Computed values

| formula | space group | case | method | remark | result | lab value |
|---|---|---|---|---|---|---|
| TiNb8Ga8Sb7 | P4mm, no. 99 | - | r2SCAN+rVV10 | - | atomic volume 19.0 Å^3/atom | - |
| scandium monosulphide (ScS) | P63/mmc, no. 194 | (10-10) facet | PET-MAD, on structures that it relaxed and DFT didn't | on (10−10), nearest to Sc | dissociation barrier of adsorbed NH3 (MLIP, on MLIP-relaxed structures) 0.91 eV; energy of the NH3 dissociation transition state, optimised and evaluated with a machine-learned interatomic potential -0.34 eV | - |
| CdBeS2 | I-42d, no. 122 | - | DFT-HSE06 | - | HSE06 hole complexity factor 1.0; mh* in the lightest direction (HSE06) 0.73 m_e; largest eigenvalue of the HSE06 hole effective mass tensor 0.89 m_e; minimum vertical separation between the two highest valence bands near the VBM (HSE06) 0.07 eV; assured HSE06 complexity factor for holes 1.0; assured DOS mass md* for holes from HSE06 0.85 m_e | - |
| La3MoO7 | P212121 | - | r2SCAN+U | - | atomic volume 14.9 Å^3/atom | - |
| SrCa2GeI2 | C2/m, no. 12 | - | r2SCAN+rVV10 | - | atomic volume 34.9 Å^3/atom | - |
| MoB2O6 | Pmn21, no. 31 | - | DFT-r2SCAN | - | atomic volume 12.3 Å^3/atom | - |
| Ba4Nb9O16 | I4/mmm, no. 139 | - | DFT-r2SCAN | - | bulk modulus B0 178 GPa | - |
| CrCoP | P-62m | - | DFT-r2SCAN | - | net magnetic moment μ 0.00 μB per atom | - |
| ordered Hg0.5Cd0.5Sn0.5Ge0.5As2 | I-4, no. 82 | - | r2SCAN+rVV10 | - | ΔHf -0.04 eV/atom | - |
| HfGe2O6 | C2/c, no. 15 | - | DFT-r2SCAN | - | shallow-donor binding energy in the hydrogenic effective-mass approximation 164.1 meV; effective Bohr radius of a hydrogenic donor 5.6 Å; static relative permittivity εr screening a point charge 8.1 | - |
| Cd3AsTe2 | Cmc21 | - | r2SCAN+rVV10 | - | shear modulus of elasticity 6 GPa; Young's modulus 16 GPa | - |
| ScRu4Ga4 | I4mm | (110) surface | DFT-r2SCAN | - | E_surf 1.62 J m⁻² | - |
| LaScGe | I4/mmm, no. 139 | face: (0 0 1), rich: Ge | DFT-r2SCAN | - | minimum surface energy among (001) terminations at the Ge-rich end of the chemical potential range 0.63 J m⁻²; work function of the most stable (001) termination in the Ge-rich limit 2.27 eV | - |
| cubic strontium metagermanate | - | - | DD-RSH-CAM with spin-orbit coupling | - | offset of the lowest direct gap above the band gap calculated with DD-RSH-CAM 0.64 eV | - |
| Ba2SrLa5Ga12 | Pmm2, no. 25 | - | r2SCAN+rVV10 | - | ΔHf -0.68 eV/atom | - |
| Al23B50 | P-1, no. 2 | - | DFT-r2SCAN | - | ΔHf -0.07 eV/atom | - |
| NdRhO3 | Cmcm, no. 63 | (130) facet | HSE06, as a correction to r2SCAN | 4f levels left out | HSE06 ionization potential 4.04 eV; HSE06 electron affinity 1.39 eV | - |
| manganous sulfate (MnSO4) | Cmcm, no. 63 | - | r2SCAN+U | - | net magnetic moment μ 0.00 μB per atom | - |
| Ge2MoO6 | P42/mnm, no. 136 | - | r2SCAN+U | - | net magnetic moment μ 0.00 μB per atom | - |
| FeCoSb | F-43m | (311) surface | DFT-r2SCAN | - | E_surf 1.49 J m⁻² | - |
| Ca3CuGa2P3S | R-3m, no. 166 | - | DFT-r2SCAN | - | ΔHf -1.19 eV/atom | - |
| LiScHf4Zr15O39 | P1 | neutral Zr vacancy | DFT-r2SCAN | - | net moment change per monovacancy (ΔM_vac) 0.00 Bohr magnetons | - |
| GaCrMo2O8 | Immm, no. 71 | - | r2SCAN+U | - | maximum atomic magnetic moment μ_max 2.42 Bohr magnetons; saturation magnetisation μ_0M_s 0.46 T; ferromagnetic stabilization energy relative to the lowest competing magnetic order 1.9 meV per magnetic atom | - |
| HfFeCo | Imma | - | DFT-r2SCAN | - | maximum atomic magnetic moment μ_max 2.51 Bohr magnetons; saturation magnetisation μ_0M_s 0.80 T; spin polarization ratio at the Fermi energy (absolute value) 32 %; ferromagnetic stabilization energy relative to the lowest competing magnetic order 58 meV per magnetic atom | - |
| Y3Ni2RhSb3 | Imm2, no. 44 | - | DFT-PBEsol | - | calculated electronic band gap 0.00 eV | - |
| D03 Ta3W | - | face: (1 0 0) | DFT-r2SCAN | - | average surface energy γ_avg of the Wulff particle 2.90 J m⁻²; flatness of the Wulff polyhedron 1; Wulff shape elongation 1; Wulff shape sphericity Ψ 0.96; E_f of a 5 nm nanoparticle 0.353 eV/atom; contribution of {100} to the surface area of the equilibrium crystal shape (ECS) 1 % | - |
| CsNb30C15O6 | C2/m, no. 12 | - | DFT-r2SCAN | - | mass per unit volume 7.01 g cm⁻³; energy relative to the most stable decomposition products 53 meV/atom; atomisation energy per atom 7.20 eV/atom; total density of states (TDOS) at EF 0.38 per eV per atom | - |
| tantalum(III) nitride (TaN) | I41md, no. 109 | - | DFT-r2SCAN | - | atomic volume 10.8 Å^3/atom | TaN (P6/mmm): volume 11.28 Å³/atom (diffraction) |
| TaNb5C6 | C2/m | - | DFT-r2SCAN | - | shear modulus of elasticity 217 GPa; Young's modulus 530 GPa | - |
| Ba2Mg2As2S | R-3m, no. 166 | - | r2SCAN+rVV10 | - | net magnetic moment μ 0.00 μB per atom | - |
| Na3ScV2O8 | Pnnm, no. 58 | - | DFT-r2SCAN | - | atomic volume 12.8 Å^3/atom | - |
| TlV3S6 | Cm, no. 8 | (001) facet, another cut | DFT-r2SCAN | - | E_surf 0.17 J m⁻² | - |